Calculated properties

NiB (Cmcm) by r2SCAN => enthalpy of formation -0.2 eV per atom [measured: formation enthalpy = -46 kJ/mol (quoted from thermochemical reference data)]
In4BiSb3 (P2/m) by r2SCAN+rVV10 => enthalpy of formation -0.1 eV per atom
Mg3AgSb3 (P4/nmm) by r2SCAN+rVV10 => enthalpy of formation -0.2 eV per atom
diruthenium phosphide (Ru2P) (Fm-3m, cubic) by r2SCAN => enthalpy of formation -0.4 eV per atom
thallous telluride (Tl2Te) (P6_3/mmc, hexagonal) by r2SCAN+rVV10 => enthalpy of formation -0.3 eV per atom [measured: Tl2Te (C2/c): formation enthalpy = -80.3 kJ/mol (298 K)]
BiGeSe3 (R-3, rhombohedral), spin polarisation off by r2SCAN+rVV10 => enthalpy of formation -0.4 eV per atom
ZrNb3Mn4Si4 (P-62m, hexagonal) by LDA => enthalpy of formation -0.6 eV per atom
AlHf2O3 (P-1) by r2SCAN => enthalpy of formation -2.9 eV per atom
Gd3In5S12 (P3m1, trigonal) by r2SCAN => enthalpy of formation -1.3 eV per atom
Hf3V2O8 (P2/m) by r2SCAN => enthalpy of formation -3.2 eV per atom
GeTeSe (Cc, monoclinic) by r2SCAN+rVV10 => enthalpy of formation -0.2 eV per atom
NiCuSi2 (P-42m, tetragonal) by r2SCAN => enthalpy of formation -0.3 eV per atom
Be2SiO4 (Pc) by r2SCAN => enthalpy of formation -2.9 eV per atom [measured: Be2SiO4 (phenacite, R-3): formation enthalpy = -2149.3 kJ/mol, or -3.1823 eV/atom (298 K)]
CuMgCoO3 (P4/nmm, tetragonal) by r2SCAN+U => enthalpy of formation -1.6 eV per atom
TiTaC2 (R-3m) by r2SCAN => enthalpy of formation -0.9 eV per atom
Cr2InAs3 (Pmn2_1, orthorhombic) by r2SCAN+rVV10 => enthalpy of formation -0.3 eV per atom
Na2MgS2 (Ibam, orthorhombic) by r2SCANh => enthalpy of formation -1.4 eV per atom
InSi3N5 (P21) by r2SCAN => enthalpy of formation -0.9 eV per atom
SiB24C (P-4n2) by r2SCAN => enthalpy of formation 0.0 eV per atom
Cr5Nb2W2O18 (P4_2nm, tetragonal) by r2SCAN+U => enthalpy of formation -2.5 eV per atom
NiPd6Hg5 (P4/mmm, tetragonal) by r2SCAN => enthalpy of formation -0.2 eV per atom
Sc2SbS5 (P-1, triclinic) by r2SCAN+rVV10 => enthalpy of formation -1.4 eV per atom
BaRu6O12 (P4/n) by r2SCAN => enthalpy of formation -1.4 eV per atom
BaAuInO4 (P2_1/c, monoclinic) by r2SCAN => enthalpy of formation -1.6 eV per atom
praseodymium(III) hydride (PrH3) (C2/m, monoclinic) by PBEsol => enthalpy of formation -0.6 eV per atom
ZnSi3P2 (I-4) by LAK => enthalpy of formation -0.3 eV per atom
BaGa2MoS6 (P1) by r2SCAN => enthalpy of formation -1.2 eV per atom
MgMn7O12 (Pa-3, cubic) by r2SCAN+U => enthalpy of formation -2.1 eV per atom
SrCuC (P-1) by r2SCAN => enthalpy of formation -0.1 eV per atom
PdIn2GeTe5 (P1) by r2SCAN+rVV10 => enthalpy of formation -0.3 eV per atom
Co2Pd4P (P4/mmm, tetragonal) by r2SCAN => enthalpy of formation -0.2 eV per atom
Ag4CoS3 (I4/mmm, tetragonal) by r2SCAN+rVV10 => enthalpy of formation 0.0 eV per atom